Task: estimate the r²SCANh result for a neutral missing sulfur atom (site 2 of 4) in Zn7S4Te3 in R3m (supercell of 42 atoms).
Answer: theoretical width of the largest electronic gap close to EF 0.931 eV and theoretical energy of the lowest unoccupied state relative to the highest occupied state 0.931 eV

Q: What does AK13 give for Al2Ga3In3P8 in P-4?
A: The theoretical width of the largest electronic gap close to EF is 2.519 eV and the theoretical energy of the lowest unoccupied state relative to the highest occupied state is 2.519 eV.

Task: estimate the HSE06+D3(BJ) result for an antimony dopant on a tellurium site (next to 1 Hg and 3 Zn) in ZnHgSTe in P2 (substitution level 1/6).
Answer: theoretical width of the largest electronic gap close to EF 1.082 eV and theoretical energy of the lowest unoccupied state relative to the highest occupied state 0.000 eV

Task: estimate the B1WC result for HfO2 in P42/nmc.
Answer: theoretical width of the largest electronic gap close to EF 6.067 eV and theoretical energy of the lowest unoccupied state relative to the highest occupied state 6.067 eV
In the lab, HfO2 (monoclinic, P21/c) shows a band gap of 5.8 eV.

Task: estimate the r²SCAN+rVV10 result for Hg substituting for Ga (site 2 of 3) in GaAlO3 in Cm (1 in 9).
Answer: theoretical width of the largest electronic gap close to EF 2.357 eV and theoretical energy of the lowest unoccupied state relative to the highest occupied state 0.458 eV
When GaAlO3 (alloy, R-3c) is measured, the band gap is 6.45 eV (film, XPS energy-loss onset).

Task: estimate the SOGGA11-X result for a neutral missing selenium atom (next to 2 Cd, 1 Mg and 1 Zn) in ZnCdMgSe3 in Cm (supercell of 36 atoms).
Answer: theoretical width of the largest electronic gap close to EF 4.226 eV and theoretical energy of the lowest unoccupied state relative to the highest occupied state 4.226 eV

Q: What does HSE06 give for Mg2Sr2Sb3 in P-1?
A: The theoretical width of the largest electronic gap close to EF is 0.784 eV and the theoretical energy of the lowest unoccupied state relative to the highest occupied state is 0.784 eV.

Task: estimate the DD-r²SCANH result for a neutral missing nitrogen atom (next to 3 Ga, 1 Sc and 2 Y) in Ga2ScYN4 in P2/m (supercell of 32 atoms) (remark: doubtful: a hybrid seldom loses a moment, so this one has probably kept a false state from its start).
Answer: theoretical width of the largest electronic gap close to EF 1.480 eV, theoretical energy of the lowest unoccupied state relative to the highest occupied state 0.000 eV, net μ_spin per cell 0.000 Bohr magnetons and largest on-site spin moment 0.000 Bohr magnetons

Q: What does HISS+SOC give for CdBeGe2P4 in I-4?
A: The theoretical width of the largest electronic gap close to EF is 2.067 eV and the theoretical energy of the lowest unoccupied state relative to the highest occupied state is 2.067 eV.

Task: estimate the r2SCAN result for B substituting for C in KCN6O2 in P-1 (1 in 4).
Answer: theoretical width of the largest electronic gap close to EF 2.267 eV and theoretical energy of the lowest unoccupied state relative to the highest occupied state 0.706 eV

Q: What does PBEsol give for a neutral germanium-on-tellurium antisite defect in a sheet of germanium(II) telluride (supercell of 36 atoms)?
A: The theoretical width of the largest electronic gap close to EF is 0.349 eV and the theoretical energy of the lowest unoccupied state relative to the highest occupied state is 0.000 eV.

Task: estimate the HSE06+D3(BJ) result for a neutral missing zirconium atom in ZrSHCl in R3m (supercell of 28 atoms) (remark: doubtful: the moment doesn't fit the electron count, so bands are partly filled on this k-mesh).
Answer: theoretical width of the largest electronic gap close to EF 2.551 eV, theoretical energy of the lowest unoccupied state relative to the highest occupied state 0.000 eV, net μ_spin per cell 0.500 Bohr magnetons and largest on-site spin moment 0.072 Bohr magnetons

Task: estimate the HSE06 result for Zn substituting for In in InS in Pnnm (1 in 16).
Answer: theoretical width of the largest electronic gap close to EF 1.809 eV and theoretical energy of the lowest unoccupied state relative to the highest occupied state 0.000 eV
When undoped InS (orthorhombic, Pnnm) is measured, the band gap is 1.9 eV.

Task: estimate the PBEsol result for a cadmium dopant on an aluminum site in AlGaS2Se in Cm (substitution level 1/6).
Answer: theoretical width of the largest electronic gap close to EF 1.737 eV and theoretical energy of the lowest unoccupied state relative to the highest occupied state 0.000 eV

Task: estimate the DD-r²SCANH result for a thallium dopant on a tin site in rubidium trichlorostannate in R-3 (Tl doping level: 12.5%).
Answer: theoretical width of the largest electronic gap close to EF 4.612 eV, theoretical energy of the lowest unoccupied state relative to the highest occupied state 0.971 eV, net μ_spin per cell 1 Bohr magnetons and largest on-site spin moment 0.074 Bohr magnetons

Task: estimate the PBEsol result for orthorhombic LaYO3 in Pnma.
Answer: theoretical width of the largest electronic gap close to EF 4.383 eV and theoretical energy of the lowest unoccupied state relative to the highest occupied state 4.383 eV

Q: What does HSE06 give for a selenium dopant on a tellurium site (site 2 of 2) in Zn2Cd2STe3 in Amm2 (substitution level 1/12)?
A: The theoretical width of the largest electronic gap close to EF is 1.315 eV and the theoretical energy of the lowest unoccupied state relative to the highest occupied state is 1.315 eV.

Q: What does HSE06 give for a cobalt dopant on a silicon site in thortveitite-type indium pyrosilicate (substitution level 1/8)?
A: The theoretical width of the largest electronic gap close to EF is 2.821 eV, the theoretical energy of the lowest unoccupied state relative to the highest occupied state is 2.821 eV, the net μ_spin per cell is 5 Bohr magnetons and the largest on-site spin moment is 3.259 Bohr magnetons.

Q: What does DD-r²SCANH give for a neutral O interstitial in CaAlSiN3 in P21 (36-atom cell)?
A: The theoretical width of the largest electronic gap close to EF is 5.916 eV and the theoretical energy of the lowest unoccupied state relative to the highest occupied state is 5.916 eV.
In the lab, undoped CaAlSiN3 (alloy, Cmc21) shows a band gap of 5.0 eV.

Q: What does mTASK give for Cd3Mg3S5Te in Cm?
A: The theoretical width of the largest electronic gap close to EF is 3.053 eV and the theoretical energy of the lowest unoccupied state relative to the highest occupied state is 3.053 eV.

Q: What does HSEsol give for HgCd3Se2Te2 in Cm?
A: The theoretical width of the largest electronic gap close to EF is 0.816 eV and the theoretical energy of the lowest unoccupied state relative to the highest occupied state is 0.816 eV.

Q: What does HSE06 give for neutral interstitial cadmium in SnHfCd4O8 in P2/m (supercell of 28 atoms)?
A: The theoretical width of the largest electronic gap close to EF is 1.761 eV and the theoretical energy of the lowest unoccupied state relative to the highest occupied state is 0.000 eV.

Task: estimate the HSE06 result for neutral helium at an interstitial site in RuLuNaH6 in F-43m (supercell of 36 atoms).
Answer: theoretical width of the largest electronic gap close to EF 4.011 eV and theoretical energy of the lowest unoccupied state relative to the highest occupied state 4.011 eV

Task: estimate the DD-RSH-CAM result for 2H-copper aluminum dioxide.
Answer: theoretical width of the largest electronic gap close to EF 4.420 eV and theoretical energy of the lowest unoccupied state relative to the highest occupied state 4.420 eV